{"formula": "C2H18CdN2O12S2", "sg": "P-1", "case": "+1.6% biaxial strain in the (001) plane, other dimensions held", "xc": "r2SCAN+D3(BJ)", "m_e* [m₀]": 0.83}
{"formula": "C16Co2F24Se8", "sg": "No. 2", "case": "in the C16Co2F24S8 lattice", "xc": "PBEsol+SOC", "calculated bandgap [eV]": 0.20}
{"formula": "Ba2CaMgCd2Sb2As2", "sg": "No. 8", "xc": "hybrid DFT (HSE06)", "theoretical density [g cm⁻³]": 5.333, "⟨d_NN⟩ [angstrom]": 2.952, "cell length a [angstrom]": 18.54, "unit cell dimension b [angstrom]": 4.508, "lattice constant c [angstrom]": 7.131, "interaxial angle β in the conventional cell [°]": 90.50}
{"formula": "Ti-Ta-Re compound TiTa4Re5", "sg": "No. 123", "xc": "PET-OMat-S (machine-learned potential)", "average volume per atom [Å³ per atom]": 16.2}
{"formula": "Ta2MoSi2C5", "sg": "No. 156", "case": "P3m1 ordered phase, 43% dissimilar pairs", "xc": "DFT (PBEsol)", "N(E) within ~0.4 eV of E_F [states/eV per atom]": 0.433}
{"formula": "Co-Ag compound CoAg8", "sg": "No. 139", "xc": "PET-OMat-S (machine-learned potential)", "average volume per atom [Å³ per atom]": 17.1}
{"formula": "yttrium cobalt ruthenium germanide (YCoRuGe2)", "sg": "No. 119", "xc": "DFT (r2SCAN)", "calculated bandgap [eV]": 0.00}
{"formula": "Sr-Ca-Ir compound Sr2Ca3Ir2", "sg": "No. 12", "xc": "mBEEF", "ΔE_f [eV atom⁻¹]": -0.11}
{"formula": "Ce-Zn-In compound CeZnIn", "sg": "No. 194", "xc": "hybrid DFT (HSE06)", "remark": "doubtful: the run may have ended in a false, metastable or unconverged electronic or spin state", "magnetic moment per atom [μB per atom]": 0.47}
{"formula": "ZnAl2SiN4", "sg": "No. 121", "xc": "RPA@r2SCAN", "remark": "doubtful: it includes the strain energy of another functional's geometry", "ΔE_f [eV atom⁻¹]": -1.26}
{"formula": "PdZn7", "sg": "Fm-3m", "xc": "BEEF-vdW", "average volume per atom [Å³ per atom]": 15.1}
{"formula": "C26H26Br2N2Te3", "sg": "No. 2", "xc": "rVV10", "ΔE_f [eV atom⁻¹]": -0.02}
{"formula": "titanium selenide (TiSe2)", "sg": "No. 62", "xc": "rev-vdW-DF2", "N(E) within ~0.4 eV of E_F [states/eV per atom]": 0.326, "relative energy vs. the R-3m polymorph [meV atom⁻¹]": 60.79}
{"formula": "C16H8S3", "sg": "No. 19", "xc": "r2SCAN+rVV10", "average volume per atom [Å³ per atom]": 11.0, "observed": "volume 11.37 Å³/atom (173 K, diffraction)"}
{"formula": "Mg3OSe2", "sg": "Immm", "xc": "DD-RSH-CAM", "calculated minimum direct energy gap [eV]": 2.586, "median photon energy hν for optical transitions [eV]": 7.671}
{"formula": "zirconium tungsten tin sulfide (ZrWSn2S8)", "sg": "No. 12", "xc": "TM", "remark": "doubtful: it includes the strain energy of another functional's geometry", "ΔE_f [eV atom⁻¹]": -0.75}
{"formula": "Na2UO4", "sg": "Pbam", "case": "+1.5% shear strain between [010] and [100]", "xc": "r2SCAN+D4", "mean clamped-ion dielectric constant": 3.578, "direction-averaged n(0)": 1.891}
{"formula": "Zr-Fe-Rh compound Zr3Fe2Rh", "sg": "No. 123", "xc": "SevenNet-l3i5 (machine-learned potential)", "average volume per atom [Å³ per atom]": 16.6}
{"formula": "V3Ru2", "sg": "P4/mmm", "case": "-1% biaxial strain in the (110) plane", "xc": "MVS", "calculated bandgap [eV]": 0.00}
{"formula": "Nb-Ru compound Nb7Ru", "sg": "No. 229", "case": "+3% strain applied along the [001] axis", "xc": "HISS", "N(E) within ~0.2 eV of E_F [states/eV per atom]": 0.903, "ΔE vs. the undeformed cell [meV atom⁻¹]": 8.928, "σ_uniaxial (tensile > 0) [GPa]": 6.236}
{"formula": "Sc2SbTe", "sg": "No. 59", "xc": "DFT (PBEsol)", "θ_D from elastic constants [K]": 304.4}
{"formula": "C10H10O2S2", "sg": "No. 15", "case": "+1.5% (010) biaxial strain, out-of-plane dimension fixed", "xc": "r2SCAN+D3(BJ)", "m_e* [m₀]": 2.45}
{"formula": "lead zinc sulfide (Pb3ZnS4)", "sg": "No. 25", "xc": "PET-OMat-S (machine-learned potential)", "lowest optical phonon frequency at Γ (imaginary shown as negative) [cm⁻¹]": -30.88}
{"formula": "CoMn7", "sg": "Fm-3m", "xc": "hybrid DFT (HSE06)", "remark": "not the ground state; doubtful", "average volume per atom [Å³ per atom]": 10.2}